First-principles data

Crystal  Symmetry  System  expt.  Method  V/N [Å^3/atom]
Pd3Zn  I4/mmm  -  -  r²SCAN  14.6
double perovskite Sr2GdRuO6  -  -  -  r²SCAN  13.9
Ca2Mo3O8  Cm  -  -  r²SCAN  12.4
Mg3Pt5  Cmmm  -  -  r²SCAN  15.3
BaSb2O4  C2/m  -  -  r²SCAN+rVV10  20.7
NH4ScAs2O7  P21/c  -  volume 11.69 Å³/atom (293 K, diffraction)  HSE06  12.0
SrCa2BN3  P4/mmm  -  -  r²SCAN  15.8
Zn2Ta2O7  C2/m  no spin  -  r²SCANh  13.4
Rb2SnAs2Se6  P-3  -  -  r²SCAN+rVV10  30.3
NiIr3Ge4  Pm  -  -  r²SCAN  15.1
Sc2ZnN  Cmcm  -  -  r²SCAN  15.1
BaSr2Ca2F10  R-3m  -  -  r²SCAN  15.8
Fe3Si2O8  P2_1/c  -  -  HSE06  11.0
Y4Ga2O  I4/mmm  -  -  r²SCAN  23.1
Ta5W5Mo2  P4/mmm  -  -  r²SCAN  16.6
Ba4Fe4O11  Cmmm  -  -  r²SCAN  13.2